DFT results

Formula; Symmetry; System; Method; Calculated minimum direct energy gap [eV]; expt.
tetragonal Ba1 Hf2 O6 Sr1; P4/mmm; -; HSEsol; 5.403; -
trigonal Mg3 S1 Se1 Te1; P3m1; -; HSE06; 2.316; -
orthorhombic La1 Na1 O6 Ti2; Amm2; -; PBEsol; 2.133; -
hexagonal In1 O3 Sc1; P6₃/mmc; -; PBE0; 4.658; -
rutile HfO₂; P4₂/mnm; -; PBEsol+SOC; 3.797; HfO2 (monoclinic, P21/c): smallest direct gap = 5.61 eV (powder, 300 K, diffuse reflectance)
orthorhombic Ge1 Hf2 O8 Sn1; Immm; -; PBE; 2.087; -
hexagonal Al1 Ga1 In2 O6; P6̄m2; +3.6% biaxial (0001) strain at constant perpendicular cell length; PBE0@PBE; 3.875; -
InGaAl8As10; Cm; -2% biaxial strain in the (100) plane; HSE06@PBE; 1.794; -
tetragonal Ba3 O9 Ti2 Zr1; P4/mmm; -; PBEsol0; 4.059; -
S3 Se1 Sn4; -; 2D sheet, biaxially strained in plane by +1.5%; HSE06@PBE; 1.453; -
trigonal Mo1 S6 W2; P3m1; -; r2SCAN; 1.595; -
hexagonal Ge1 Se1; P6₃mc; -; LDA; 1.194; Ge1 Se1 (Pnma): smallest direct gap = 1.15 eV (single crystal, room-temperature absorption)